* Al2 Bi1 Sb1 [I-42d]: PET-MAD-S 1.6 (machine-learned potential) volume per atom 30.9 Å3/atom
* Sr5MgO6 [C2/m], +1% biaxial strain in the (100) plane: rigid-ion Morse (force field) energy relative to the unstrained structure 1.233 meV/atom, mean in-plane normal stress in the tension-positive convention 1.247 GPa
* F6 Na2 Zr1 [P-62m]: PBEsol modulus of rigidity (Hill average) 28.68 GPa, E_Hill 74.78 GPa, elastic stiffness c11 99.84 GPa, elastic stiffness c12 50.89 GPa, elastic stiffness c13 30.02 GPa
* In1 Sc1 Se3 Zn1 [Cmcm], +1% biaxial strain in the (010) plane: PBEsol lowest q = 0 optical phonon frequency ν_opt (minus sign if imaginary) 21.51 1/cm
* Ni2CuZn [C2/m], on the lattice of Ir2CuZn: r²SCAN lowest q = 0 optical phonon frequency ν_opt (minus sign if imaginary) 104.5 1/cm
* EuSb2O4I [P4/mmm]: PBEsol D(E) averaged from about 0.2 eV below to about 0.2 eV above E_F 0.781 states/eV per atom, spin polarization near E_F 90.40 %, max. atomic spin moment m_s 6.125 μB
* chalcopyrite CuInSe2 [I-42d], -0.8% uniaxial strain along [110]: HSE06 calculated VBM–CBM gap 0.75 eV [experiment: unstrained CuInSe2 (chalcopyrite, I-42d): band gap 1.04 eV (single crystal, 300 K, spectroscopic ellipsometry)]
* Na2 O3 Zr1 [Cmmm]: LDA volume per atom 12.5 Å3/atom
* VSeCl [P21/m]: r2SCAN+D3(BJ) (remark: doubtful: it relaxed to a cell whose proportions differ from the given one's by over 8%) max. atomic spin moment m_s 1.949 μB
* Mg1 S1 Se1 Zn1 [R3m], +1.5% biaxial strain in the (10-10) plane: PBEsol volume per atom 22.8 Å3/atom
* marcasite FeS2 [Pnnm]: PBEsol calculated VBM–CBM gap 0.87 eV
* perovskite LiNiH3: PET-OMat-S (machine-learned potential) volume per atom 6.8 Å3/atom
* antifluorite Li2O, +1% uniaxial strain along [001], other dimensions held: HSE06 calculated lowest direct bandgap 6.965 eV
* Y2Au2Sn [Immm], on the lattice of Y2Pt2Sn: PBEsol (remark: without LO-TO splitting) ω_max(Γ) 204 1/cm
* As6 Ga7 N1 [R3m]: HSE06 (remark: doubtful: it includes the strain energy of another functional's geometry) ΔH_f -0.31 eV/atom
* Ba1 Pb3 Se4 [Cmmm]: PET-MAD-S 1.6 (machine-learned potential) (remark: without LO-TO splitting) ω_max(Γ) 154 1/cm